Simulation summary

LAK run on RuPtAl2 intermetallic (Fm-3m) finished: electronic density of states near the Fermi level (within about 0.4 eV) = 0.299 states/eV per atom
HSE06@PBE run on InGaAlAs3 (indium gallium aluminum arsenide) (Imm2), (010) surface plane, 6.2 Å film finished: theoretical smallest valence-to-conduction band gap at the same k-point = 1.453 eV
PBE run on PtRuGeSi(001) (P21), 9.8 Å film finished: mean nearest-neighbour distance = 2.480 Å, vertical distance between the film's topmost and bottommost nuclei = 8.462 Å, minimum interatomic distance = 2.375 Å
r2SCAN run on RbZn4As3 (P4/mmm), Si substituting for As (8-fold site), 1 in 12 (remark: doubtful) finished: substitutional energy = 0.97 eV
PBEsol run on orthorhombic BaBr2 (Pnma), neutral Ba interstitial, 24-atom cell, Br-rich finished: ΔEf = 9.85 eV
HSE06 run on SnTi4GeO12 (C222) (remark: doubtful: it includes the strain energy of another functional's geometry) finished: ΔH_mix relative to Ti2SnO6 (C222) and Ti2GeO6 (C222) = 2.324 meV atom⁻¹
PBEsol run on IrCuAl2 intermetallic (P4/mmm) finished: average volume per atom = 13.1 Å3/atom
revPBE run on NiAs-type TiS(10-10), 11.3 Å film finished: work function = 3.84 eV
rSCAN run on hexagonal diamond Sn (P63/mmc), (0001) surface, 7.6 Å film, hydrogen-capped (remark: doubtful: it includes the strain energy of another functional's geometry) finished: surface formation energy with respect to the bulk and H2 molecules = 0.365 J m-2
HSEsol run on HfSSe, sheet (remark: doubtful) finished: IP = 6.20 eV
PBEsol run on YAlN2 (P3m1), (11-20) surface, 8.6 Å film finished: IP = 3.89 eV
PBEsol run on WMoSi4, (010) film, about 8 Å thick ({001} on the underlying tetragonal axes), with Ge for the outermost Si finished: work function = 4.46 eV
PBE+D3(BJ) run on V2O2ClBr (Pmm2) finished: average volume per atom = 16.9 Å3/atom
PBEsol+D3 run on Ga2TeSe (R3m), sheet, 2 layers (remark: doubtful) finished: electron affinity (EA) = 3.86 eV
HSE06@PBE run on Ge2SSe (Pmc21), sheet, 1 layer finished: theoretical energy band gap = 1.83 eV [measured: bulk Ge2SSe (alloy, Pnma): band gap 1.38 eV (polarised absorption and photoreflectance)]
LDA run on Sn3S5Se (P3m1), antimony replacing sulfur (site 3 of 5), 5% Sb (remark: doubtful) finished: total spin moment per cell = 0.000 μB, largest atomic spin magnetic moment = 0.000 μB
PBEsol run on Ti2ZrCN2 (I4/mmm) finished: lattice parameter a = 3.118 Å, unit-cell edge length c = 12.98 Å
vdW-DF-C09 run on TaS2 (tantalum sulfide) (R-3m), neutral interstitial oxygen atom, 24-atom cell, S-rich (remark: doubtful: it includes the strain energy of another functional's geometry) finished: ΔEf = -0.03 eV
LDA run on RuIrO4 (ruthenium iridium oxide) (Cmmm) finished: electronic density of states near the Fermi level (within about 0.4 eV) = 0.499 states/eV per atom
r2SCAN run on CoIrNi2Si8 (R-3m) finished: electronic density of states near the Fermi level (within about 0.4 eV) = 0.181 states/eV per atom, G_VRH = 72.30 GPa, E_Hill = 191.0 GPa, second-order elastic constant C11 = 284.2 GPa, second-order elastic constant C12 = 127.1 GPa, second-order elastic constant C13 = 112.8 GPa
LAK run on Ta2O5 (tantalum oxide) (Cmmm), (110) surface plane, 11.1 Å film finished: IP = 6.83 eV
PBEsol run on MnP-type PtSi(010), 7.3 Å film finished: work function = 4.89 eV [measured: PtSi (Pnma): work function 5.4 eV (300 K)]
PBEsol run on InAs (indium arsenide), (110) film, about 11 Å thick finished: lattice parameter a = 4.298 Å, cell length b = 6.078 Å, mean nearest-neighbour distance = 2.619 Å, thickness between the outermost atoms = 9.113 Å
LDA run on Ba2SnO4 (barium tin oxide), (001) film, about 13 Å thick, with Sr for the outermost Ba finished: theoretical smallest valence-to-conduction band gap at the same k-point = 2.884 eV